First-principles data

DFT (PBEsol) run on hexagonal-diamond germanium (#194), -2.25% uniaxial deformation along [112̄0] finished: mean atomic volume = 22.4 Å³ per atom [experimental value: unstrained Ge (Fd-3m): volume = 22.64 Å³/atom (298 K, diffraction)]
DFT (PBEsol) run on HgTe (P3221) finished: mean atomic volume = 29.8 Å³ per atom [experimental value: HgTe (F-43m): volume = 33.85 Å³/atom (diffraction)]
MEAM (force field) run on FeMn (#123) finished: mean atomic volume = 12.1 Å³ per atom
DFT (PBEsol) run on Pb₃SiGe₄ (#215) finished: mean atomic volume = 28.6 Å³ per atom
DFT (PBEsol) run on antiperovskite InY₃C, biaxial ε∥ = +1.2%, (110) plane finished: mean atomic volume = 23.4 Å³ per atom
DFT-LDA run on SnSiGe₂ (#156) finished: mean atomic volume = 24.5 Å³ per atom
DFT (PBEsol) run on TaScBO (#187) finished: mean atomic volume = 11.9 Å³ per atom
DFT (PBEsol) run on Sb₂Se (#64), pressure: 6 GPa finished: mean atomic volume = 23.7 Å³ per atom
SevenNet-l3i5+D3(BJ) (machine-learned potential) run on rhombohedral perovskite potassium niobate finished: mean atomic volume = 13.4 Å³ per atom [experimental value: KNbO3 (P4mm): volume = 12.98 Å³/atom (diffraction)]
DFT (PBE) run on Ge3N4 (P31c) finished: mean atomic volume = 12.8 Å³ per atom
EAM (force field) run on AuAg₃Mg₄ (#229), biaxial ε∥ = -0.75%, (001) plane finished: mean atomic volume = 19.5 Å³ per atom
rVV10 run on niobium dioxide (#205) finished: mean atomic volume = 11.4 Å³ per atom [experimental value: NbO2 (I41/a): volume = 11.71 Å³/atom (diffraction)]